Compound & Symmetry & Case & Functional & Remark & Result & experiment \\
\hline
RhPCl2 & P3m1, trigonal & freestanding sheet, 1L & HSE06+BSE & - & Eb (lowest direct exciton) 1.160 eV; lowest dipole-allowed exciton energy 2.387 eV & - \\
Li3WO3F3 & R3 & - & HSE06+BSE & - & Eb (lowest direct exciton) 2.944 eV; lowest dipole-allowed exciton energy 4.217 eV; RI at 589 nm (incl. excitons) 1.804 & - \\
BaSrYTaO6 & I-4, tetragonal & - & HSE06+BSE & - & Eb (lowest direct exciton) 0.712 eV; lowest dipole-allowed exciton energy 4.798 eV; RI at 589 nm (incl. excitons) 2.173 & - \\
ordered Ga0.5Al0.5Se0.5S0.5 & P-3m1, trigonal & freestanding sheet, 2-layer slab & HSE06+BSE & - & Eb (lowest direct exciton) 0.406 eV & - \\
PbTe2(001) slab & Pnnm, orthorhombic & 4.7 Å thin film & HSE06+BSE & - & Eb (lowest direct exciton) 0.557 eV; lowest dipole-allowed exciton energy 1.058 eV & - \\
SnO2 & P6322 & - & HSE06+BSE & - & Eb (lowest direct exciton) 1.159 eV; RI at 589 nm (incl. excitons) 1.829 & SnO2 (P42/mnm): exciton binding = 0.03 eV (from the exciton spectra); SnO2 (cassiterite, P42/mnm): refractive index = 1.9968 (at 589 nm) \\
CsLiMoO4 & P63, hexagonal & - & HSE06+BSE & - & Eb (lowest direct exciton) 3.072 eV; lowest dipole-allowed exciton energy 3.467 eV; RI at 589 nm (incl. excitons) 1.749 & - \\
RhTeBr & P3m1 & sheet, 2 layers & G0W0+BSE & - & Eb (lowest direct exciton) 0.378 eV; lowest dipole-allowed exciton energy 1.551 eV & - \\
GaSe2 & P-1, triclinic & freestanding sheet, 1L & HSE06+BSE & - & Eb (lowest direct exciton) 0.908 eV; lowest dipole-allowed exciton energy 0.968 eV & - \\
Li2CaBr4 & C2/m & - & HSE06+BSE & - & Eb (lowest direct exciton) 0.754 eV; lowest dipole-allowed exciton energy 5.208 eV; RI at 589 nm (incl. excitons) 1.905 & - \\
K2HfH6 & P-62m, hexagonal & - & G0W0+BSE & - & Eb (lowest direct exciton) 1.120 eV; lowest dipole-allowed exciton energy 5.513 eV; RI at 589 nm (incl. excitons) 1.981 & - \\
pyrochlore Sc2Si2O7 & Fd-3m, cubic & - & HSE06+BSE & - & Eb (lowest direct exciton) 0.940 eV; lowest dipole-allowed exciton energy 4.924 eV; RI at 589 nm (incl. excitons) 2.004 & Sc2Si2O7 (thortveitite, C2/m): refractive index = 1.809 (single crystal, at 589 nm, greatest principal value) \\
LiSbO2 & P21/m & - & HSE06+BSE & - & Eb (lowest direct exciton) 0.494 eV; lowest dipole-allowed exciton energy 3.981 eV; RI at 589 nm (incl. excitons) 2.245 & - \\
TlF & - & (010)-cut slab, t ≈ 9 Å, outermost Tl atoms replaced with In & HSE06+BSE & - & Eb (lowest direct exciton) 0.928 eV; lowest dipole-allowed exciton energy 2.114 eV & - \\
LuClBr2 & C2/m & - & HSE06+BSE & doubtful & Eb (lowest direct exciton) 0.897 eV; lowest dipole-allowed exciton energy 4.619 eV; RI at 589 nm (incl. excitons) 2.011 & - \\
Sb6TeO12 & R-3, rhombohedral & - & HSE06+BSE & - & Eb (lowest direct exciton) 0.816 eV; lowest dipole-allowed exciton energy 3.464 eV; RI at 589 nm (incl. excitons) 2.263 & - \\